Computed values

Task: estimate the r2SCAN+rVV10 result for cubic BaIrP [P213].
Answer: volume 22.6 Å³/atom

Task: estimate the DFT (r2SCAN) result for hexagonal Sr3Ca3IrPt2 [P-62m].
Answer: volume 27.5 Å³/atom

Task: estimate the DFT (r2SCAN) result for Y2NiPt [Fm-3m].
Answer: volume 20.2 Å³/atom

Task: estimate the DFT (r2SCAN) result for EuNbF6 [P-1].
Answer: volume 13.1 Å³/atom

Task: estimate the DFT (r2SCAN) result for LaIrGa [P4/nmm].
Answer: volume 22.6 Å³/atom

Q: What does r2SCAN+D4 give for rhombohedral SiTe [R3m]?
A: The volume is 26.0 Å³/atom.

Task: estimate the BEEF-vdW result for tetragonal Gd3O4I [I-4m2].
Answer: volume 20.9 Å³/atom

Q: What does DFT (r2SCAN) give for hexagonal Gd2O2S [P-3m1]?
A: The volume is 17.2 Å³/atom.
In the lab, it shows a volume of 17.15 Å³/atom (293 K, diffraction).

Task: estimate the r2SCAN+rVV10 result for tetragonal HfGeO4 [I41/a].
Answer: volume 10.3 Å³/atom
As measured, HfGeO4 (I41/a) has a volume of 10.34 Å³/atom (diffraction).

Task: estimate the r2SCAN+rVV10 result for tetragonal Na3SbS4 [P-421c].
Answer: volume 22.7 Å³/atom
Experiment gives Na3SbS4 (P-421c) a volume of 23.39 Å³/atom (diffraction).

Task: estimate the r2SCAN+rVV10 result for trigonal Pb(OH)2 [P-3m1].
Answer: volume 12.6 Å³/atom

Q: What does HSE06+D3 give for CdI2-type MgI2?
A: The volume is 32.3 Å³/atom.
As measured, MgI2 (P-3m1) has a volume of 34.18 Å³/atom (150 K, diffraction).

Q: What does DFT (r2SCAN) give for tetragonal AcIrInSn2 [P4/nmm]?
A: The volume is 25.9 Å³/atom.

Task: estimate the r2SCAN+rVV10 result for orthorhombic Ca4AsCl5 [Immm].
Answer: volume 26.0 Å³/atom

Task: estimate the DFT (r2SCAN) result for tetragonal LuCu2Si2 [I4/mmm].
Answer: volume 15.0 Å³/atom

Q: What does r2SCAN+rVV10 give for α-Hg2MoO4 [C2/c]?
A: The volume is 15.9 Å³/atom.